Computed values

TiHfSe$_{4}$ (space group P$\bar{4}$m2, no. 115), at 6 GPa | PBE (remark: doubtful) | density of states N(E) averaged over approximately E$_{F}$ ± 0.2 eV 0.107 states/eV per atom
δ-TiN | PBEsol | volume 9.4 Å3/atom; vs experimental value: volume = 9.49 Å³/atom (diffraction)
SiGe (space group P63/mmc) | PET-OMat-S (machine-learned potential) | volume 21.9 Å3/atom
ordered GeS<sub>0.25</sub>Se<sub>0.25</sub>Te<sub>0.5</sub>, 2D slab, in-plane ε<sub>xx</sub> = ε<sub>yy</sub> = +0.8% | HSE06@PBE | calculated min. direct gap 1.208 eV
Al$_{3}$PAs$_{2}$ (space group Imm2, no. 44) | PBEsol+D3(BJ) | calculated min. direct gap 1.483 eV
Al$_{3}$Ni (space group R$\bar{3}$m, no. 166) | LDA | volume 13.6 Å3/atom
BiScSeTe2 (space group R3m) | PET-MAD-S 1.6+D3(BJ) (machine-learned potential) | G$_{H}$ 24.70 GPa | aggregate Young's modulus Y (VRH) 60.90 GPa | c$_{11}$ 81.47 GPa | c$_{12}$ 19.37 GPa | c$_{13}$ 22.32 GPa | c$_{33}$ 55.51 GPa
BaSrMo2O6 (space group P4/mmm), -2.4% biaxial strain in the (001) plane | PBEsol | density of states N(E) averaged over approximately E$_{F}$ ± 0.2 eV 0.334 states/eV per atom | half-trace of the in-plane stress tensor (compression negative) -12.48 GPa
SbB$_{7}$N$_{8}$ (space group Amm2, no. 38) | rev-vdW-DF2 | theoretical density 3.182 g/cc | mean nearest-neighbor separation 1.488 Å | lattice parameter a 2.582 Å | unit-cell parameter b 13.11 Å | unit-cell parameter c 9.542 Å | mean distance between the antimony site and the 3 closest atoms 2.005 Å
RbSbF$_{6}$ (space group R$\bar{3}$, no. 148), +2.4% biaxial strain in the (10-10) plane, other dimensions held | PBEsol (remark: doubtful) | m$_{h}$* (harmonic average over directions) 9.033 m_0
stishovite (SiO$_{2}$) | PBE | formation energy per atom -2.53 eV per atom; vs experimental value: formation enthalpy = -874.4 kJ/mol (stishovite, 298 K)
AlGa$_{3}$As$_{2}$P$_{2}$ (space group P3m1, no. 156) | PBE | formation energy per atom -0.40 eV per atom
Al$_{3}$Ni$_{9}$C (space group P4/mmm, no. 123), at 9 GPa | PBE | density of states N(E) averaged over approximately E$_{F}$ ± 0.4 eV 0.607 states/eV per atom
GeTiO$_{3}$ (space group R$\bar{3}$, no. 148), -2% biaxial strain in the (0001) plane | HSEsol | calculated bandgap energy 1.93 eV
SbBN$_{2}$ (space group P$\bar{3}$m1, no. 164) | r²SCAN+rVV10 (remark: without LO-TO splitting) | highest-frequency Γ mode without LO–TO splitting 759 cm^-1
Si$_{2}$GeSn (space group R3m, no. 160) | PET-OMat-S (machine-learned potential) | volume 24.9 Å3/atom